Simulation summary

Q: What does Tersoff (force field) give for SiGe (P-3m1)?
A: The atomic volume is 21 Å³ per atom.

Task: estimate the GGA-PBEsol result for anti-NiAs-type NbN.
Answer: elastic constant C13 179.9 GPa, elastic constant C33 668.8 GPa, elastic constant C44 212.8 GPa, Poisson's ratio ν_H in the Hill approximation 0.242, v_L (polycrystal) 8.582 km s⁻¹ and transverse acoustic velocity v_T in polycrystalline form 5.004 km s⁻¹
Measurements on NbN (hexagonal epsilon-NbN, P63/mmc) find a Poisson's ratio of 0.272 (ceramic, 300 K, ultrasonic interferometry), a longitudinal speed of sound of 8.77 km/s (ceramic, 300 K, ultrasonic interferometry) and a transverse speed of sound of 4.91 km/s (ceramic, 300 K, ultrasonic interferometry).

Task: estimate the LDA result for B2 PdCu (Pm-3m) (+1.5% (110) biaxial strain) (remark: doubtful).
Answer: DOS near E_F (about ±0.2 eV) 0.682 states/eV per atom

Task: estimate the GGA-PBEsol result for purple plague (AuAl2).
Answer: D_calc 7.713 g/cc, mean nearest-neighbour distance 2.598 Å, lattice parameter a 6.001 Å and average of the 8 shortest interatomic distances from the Au site 2.598 Å
Experimentally, AuAl2 (Fm-3m) has a density of 7.5 g/cm³ (C1) and a = 6 Å (fluorite, 298 K).

Q: What does r²SCAN give for Zr4Al2CN (P-3m1)?
A: The elastic constant C33 is 240.1 GPa, the elastic constant C44 is 108.8 GPa, the Poisson's ratio ν_H in the Hill approximation is 0.213, the v_L (polycrystal) is 7.024 km s⁻¹, the transverse acoustic velocity v_T in polycrystalline form is 4.243 km s⁻¹ and the Debye temperature from elastic wave velocities is 544.3 K.

Task: estimate the PET-OMat-S (machine-learned potential) result for ZnSe (+1% (111) biaxial strain).
Answer: lattice thermal conductivity (κ_xx + κ_yy + κ_zz)/3 at 300 K 14.21 W/mK, lattice contribution to the thermal conductivity normal to the c axis at 300 K 13.91 W/mK, κ_ph ∥ c at 300 K 14.81 W/mK and direction-averaged lattice contribution to the thermal conductivity at 300 K with every element isotopically pure 14.99 W/mK
When unstrained ZnSe (cubic, F-43m) is measured, the thermal conductivity is 18 W/(m K) (single crystal).

Q: What does SevenNet-l3i5 (machine-learned potential) give for TaVC2 (P-6m2)?
A: The elastic constant C44 is 59.62 GPa, the Poisson's ratio ν_H in the Hill approximation is 0.303, the v_L (polycrystal) is 5.943 km s⁻¹, the transverse acoustic velocity v_T in polycrystalline form is 3.160 km s⁻¹ and the Debye temperature from elastic wave velocities is 479.6 K.

Q: What does PET-MAD-S 1.6 (machine-learned potential) give for WIr2Al (P4/mmm)?
A: The K_0 is 236 GPa.

Task: estimate the LDA result for CuMgPdSn (F-43m).
Answer: atomic volume 16 Å³ per atom

Q: What does r²SCAN give for orthorhombic MoB?
A: The atomic volume is 10 Å³ per atom.
As measured, MoB (I41/amd) has a volume of 10.23 Å³/atom (diffraction).

Task: estimate the PW91 result for AuIn2 (Fm-3m) (-3% biaxial strain in the (001) plane, other dimensions held).
Answer: DOS near E_F (about ±0.2 eV) 0.313 states/eV per atom and Fermi velocity averaged over the Fermi surface 12.17 10⁵ m/s

Task: estimate the r²SCAN result for B2 ZrRu (Pm-3m) (+1.5% (001) biaxial strain).
Answer: min. optical phonon freq. at Γ (imag. as negative) 177.8 1/cm

Q: What does GGA-PBEsol give for RuS2 (P42/mnm)?
A: The DOS near E_F (about ±0.2 eV) is 0.364 states/eV per atom.

Q: What does GGA-PBEsol give for NaInO2 (R-3m) (under uniaxial strain of +0.5% in the [0001] direction) (remark: without LO-TO splitting)?
A: The highest Γ-point phonon frequency is 473 1/cm.

Task: estimate the HSE result for BaSrAl8 (Cmmm).
Answer: computed band gap E_g 0.0 eV

Q: What does SevenNet-0 (machine-learned potential) give for TiNbMoAl (F-43m) (on the lattice of TiNbMoRu)?
A: The K_0 is 178 GPa.

Task: estimate the PET-OMAD-S (machine-learned potential) result for SrAs (P-62m).
Answer: Voigt–Reuss–Hill shear modulus 22.62 GPa, Young's modulus (Voigt–Reuss–Hill average) 57.28 GPa, elastic constant C11 69.78 GPa, elastic constant C12 29.67 GPa, elastic constant C13 26.88 GPa and elastic constant C33 61.94 GPa

Task: estimate the GGA-PBEsol result for anatase TiO2.
Answer: atomic volume 11 Å³ per atom
Measurements on TiO2 (I41/amd) find a volume of 12.01 Å³/atom (diffraction).

Q: What does r²SCAN give for BAlNP (Pmm2)?
A: The D_calc is 3.082 g/cc, the mean nearest-neighbour distance is 1.787 Å, the lattice parameter a is 2.720 Å, the lattice parameter b is 3.414 Å, the c-axis length is 4.803 Å and the average of the 4 shortest interatomic distances from the B site is 1.817 Å.

Task: estimate the GFN1-xTB (tight binding) result for B2NP (Cm) (+1.5% uniaxial strain along [010]).
Answer: atomic volume 10 Å³ per atom

Q: What does GGA-PBEsol give for TiMoN2 (Imm2) (-0.8% (001) biaxial strain)?
A: The transverse acoustic velocity v_T in polycrystalline form is 5.895 km s⁻¹ and the Debye temperature from elastic wave velocities is 916.7 K.

Q: What does r²SCAN give for HfWN (P3m1)?
A: The atomic volume is 14 Å³ per atom.

Task: estimate the GGA-PBEsol result for Ba-I (under uniaxial strain of +1.2% in the [111] direction).
Answer: intrinsic resistivity at 300 K 31 micro-ohm cm
Measurements on unstrained Ba (Im-3m) find a resistivity of 34.3 μΩ cm (300 K).

Q: What does GLLB-SC give for KO3Br (R3m) (+3.6% biaxial strain in (0001), no Poisson relaxation)?
A: The m_h* (harmonic average over directions) is 1.841 m₀.